HSE gives cubic BiRb2Cs in #225 a volume of 47.6 Å³/atom. WC gives monoclinic PbBaS2 in #6 a volume of 29.5 Å³/atom. HSE gives CaF2-type Ga2Pt a volume of 17.5 Å³/atom. When it is measured, the volume is 17.21 Å³/atom (diffraction). rev-vdW-DF2 gives monoclinic Ba2C2Te in #12 a volume of 30.6 Å³/atom. DFT-LDA predicts that tetragonal Pd2PtTi in #123 has a volume of 14.2 Å³/atom. MACE-MPA-0 (machine-learned potential) predicts that monoclinic Cu2LiKSe2 in #12 has a volume of 20.1 Å³/atom. r2SCAN+D4 gives In2TeSe in P-6m2 a volume of 33.0 Å³/atom. PET-MAD-S 1.6 (machine-learned potential) gives rhombohedral Al5Ga2P4As3 in #160 a volume of 21.5 Å³/atom. PET-MAD-S 1.6 (machine-learned potential) gives Pt4Ge4TeS3 in R3 a volume of 18.2 Å³/atom. r2SCAN+SOC predicts that orthorhombic CoFeMn2Ba2P4 in #21 (at 9 GPa) has a volume of 16.6 Å³/atom. DFT-LDA gives tetragonal CuAgCaSi2 in #119 (at 3 GPa) a volume of 16.3 Å³/atom. GGA-PBEsol predicts that Rb3K3Hg3Te2Se in Imm2 (at 3 GPa) has a volume of 30.4 Å³/atom.